DFT results

Formula; Space group; System; Functional; Remark; Mean atomic volume [Å3/atom]; measured
ordered Cd0.8Hg0.2Se; R3m; at 8 GPa; Stillinger-Weber (force field); -; 25; -
wurtzite MgSe; P63mc; -; PBEsol+D3; -; 26; -
FeZn5; R32; -; PBEsol; not the ground state; 13; -
AuGaSn; F-43m; -; PBEsol; -; 22; -
Sr4SnS5; R-3m; -; OFR2; -; 26; -
TlCl; Cmcm; -; r2SCAN+rVV10+SOC; -; 29; TlCl (Pm-3m): volume 29.68 Å³/atom (diffraction)
Cs5AgCl4; I4/mmm; -; r2SCAN; -; 45; -
CsSrAs; P4/nmm; -; PBEsol; -; 40; -
CsRbPtH2; R3m; -; r2SCAN; -; 30; -
Ga4BP4Sb; R3m; at 9 GPa; PBEsol; -; 18; -
Ru3Ni; Pmm2; -; r2SCAN+rVV10; -; 13; -
Pb2CdSSe2; P-3m1; -; PBEsol; -; 25; -
Ir2CuAl; P4/mmm; -; LAK; -; 13; -
LuSeF; Cmcm; -; PBEsol; -; 20; -
AgBS2; I-42d; -; PBEsol; -; 16; -
CaC2; P42/mnm; -; r2SCAN; -; 17; CaC2 (P-1): volume 16.32 Å³/atom (diffraction)